When TiSiO4 (Cmmm) (+2.4% uniaxial strain along [100]) is calculated with LDA, the calculated E_g (direct) is 1.057 eV.

When cubic GeTe (Fm-3m) is calculated with HSE, the calculated energy band gap is 0.32 eV. In the lab, GeTe (distorted rock salt, R3m) shows a band gap of 0.6 eV.

When GeSiN2O (Cc) (+3% equibiaxial strain in (001)) is calculated with GGA-PBE, the harmonic mean of the directional hole effective masses is 2.514 m0 and the direction-averaged in-plane stress σ_ip (positive for tension) is 7.936 GPa.

We ran GGA-PBE on MnCoB (Fmmm) and found that its density of states within about 0.2 eV of the Fermi energy is 0.824 states/eV per atom, its spin polarization near the Fermi level is 9.42 % and its highest spin magnetic moment among all atomic sites is 1.209 μ_B.

When Fe2S3 (R-3c) (+3% uniaxial strain along [0001], other dimensions held) is calculated with GGA-PBEsol, the average nearest-neighbor distance ⟨d_NN⟩ is 2.235 Å, the distance from sulfur to the closest atom in its first coordination shell is 2.235 Å and the longest S–neighbour distance in the first coordination sphere is 2.244 Å.

We ran LAK on ordered Ga0.6Al0.4P (I-4m2) and found that its harmonic mean of the directional hole effective masses is 0.309 m0.

When a sheet of Sn3ZnO4 is calculated with revPBE+D3(BJ) (remark: doubtful), the VBM depth below vacuum is 5.24 eV.

When In2SeS (Pmn21) is calculated with LDA, the calculated E_g (direct) is 1.219 eV.

We ran GGA-PBEsol on ordered GeS1.25Se0.75 (Cm) and found that its volume per atom is 20.2 A^3/atom.

When In4GaP5 (Imm2) is calculated with HSE06@PBE, the calculated energy band gap is 1.48 eV. As measured, Ga0.2In0.8P (alloy, F-43m) has a band gap of 1.54 eV (single crystal, 300 K, direct, absorption).

We ran PET-OMAD-S (machine-learned potential) on MgGeN2 (R3m) (-2% equibiaxial strain in (0001)) and found that its strain energy per atom is 9.774 meV atom⁻¹ and its direction-averaged in-plane stress σ_ip (positive for tension) is -6.894 GPa.

We ran r²SCAN on TaWMo2P4 (Amm2) (+1% equibiaxial strain in (001)) and found that its density of states within about 0.2 eV of the Fermi energy is 0.442 states/eV per atom, its strain energy per atom is 4.192 meV atom⁻¹ and its direction-averaged in-plane stress σ_ip (positive for tension) is 4.583 GPa.

We ran MACE-MPA-0 (machine-learned potential) on PdAuPb4Sb4 (C222) and found that its heat of formation is -0.06 eV/atom.

We ran r²SCAN on Sn4Ge3Si5 (Cm) ((010) in-plane biaxial strain of +2%, no out-of-plane cell relaxation) and found that its density of states within about 0.4 eV of the Fermi energy is 0.042 states/eV per atom.

When Ru3O8 (Cmmm) is calculated with GGA-PBE, the calculated energy band gap is 0.00 eV.

When CaZrMoO6 (P312) is calculated with GGA-PBEsol, the effective mass of electrons is 1.97 m0.

We ran GLLB-SC on a sheet of GaSe (+1.5% uniaxial strain along a shortest lattice vector, other dimensions held) (remark: doubtful) and found that its harmonic mean of the directional hole effective masses is 2.570 m0.

When ZrSiC2 (P3m1) is calculated with SCAN, the heat of formation is -0.11 eV/atom.

We ran GGA-PBE on GeO2 (P42/mnm) (fixed TiO2 cell) and found that its elastic tensor component C33 is 385.9 GPa, its elastic tensor component C44 is 97.89 GPa, its ν_H is 0.169, its longitudinal wave velocity of the polycrystalline aggregate is 6.576 km/s, its shear sound speed (polycrystalline) is 4.150 km/s and its θ_D^el is 617.4 K. As measured, unstrained GeO2 (P42/mnm) has a C33 of 599.4 GPa (single crystal, ultrasonics). As measured, unstrained GeO2 (rutile structure, P42/mnm) has a C44 of 161.5 GPa (298 K). As measured, unstrained GeO2 (rutile, P42/mnm) has a Poisson's ratio of 0.256 (293 K, Hill average of single-crystal elastic constants, ultrasonic pulse), a longitudinal speed of sound of 8.56 km/s (298 K) and a transverse speed of sound of 4.902 km/s (293 K, Hill average of single-crystal elastic constants, ultrasonic pulse). As measured, unstrained GeO2 (tetragonal, P42/mnm) has a Debye temperature of 870 K.

We ran GGA-PBEsol on NaCl (P63/mmc) and found that its calculated E_g (direct) is 4.724 eV. Experimentally, NaCl (Fm-3m) has a band gap of 8.81 eV.

We ran HSE06@PBE on ordered InTe0.75S0.25 (Cmmm) (+0.8% equibiaxial strain in (001)) and found that its calculated energy band gap is 0.55 eV.

When Ag6GaSb (Pmm2) is calculated with r²SCAN, the heat of formation is 0.04 eV/atom.

When BaSnS2 (P21/c) (uniaxial [010] strain of -1%) is calculated with r²SCAN, the longest Ba–neighbour distance in the first coordination sphere is 3.245 Å and the avg. transverse strain ε_T is 0.161 %.

When CaBe2Ge2-type SrPt2As2 (-1.6% equibiaxial strain in (100)) is calculated with GGA-PBEsol, the volume per atom is 19.4 A^3/atom.